Compound; Symmetry; System; experiment; Functional; Calculated Eg^dir [eV]
InS; No. 58; +3% shear strain between [010] and [001]; unstrained InS (orthorhombic, Pnnm): smallest direct gap = 2.58 eV (single crystal, 10 K, optical absorption); DD-r2SCANH; 2.710
Cd2Be3Se5; No. 119; -; -; MS0; 2.317
In2Al3PAs4; No. 44; -; -; GW (G₀W₀@HSE06); 2.114
CTe2; No. 64; -; -; HSE06+D3(BJ); 0.916
Tl2SiS3; No. 12; -; Tl2SiS3 (P-1): band gap = 2.6 eV; HSE06 hybrid DFT; 2.881
Mg2CdZnS4; No. 156; +2.4% biaxial strain in the (0001) plane, other dimensions held; -; DFT-LDA; 1.609
KYZnCl6; P312; -; -; r2SCANh; 5.805
C7H6As2; No. 4; on the lattice of C7H6P2; -; MS0; 2.135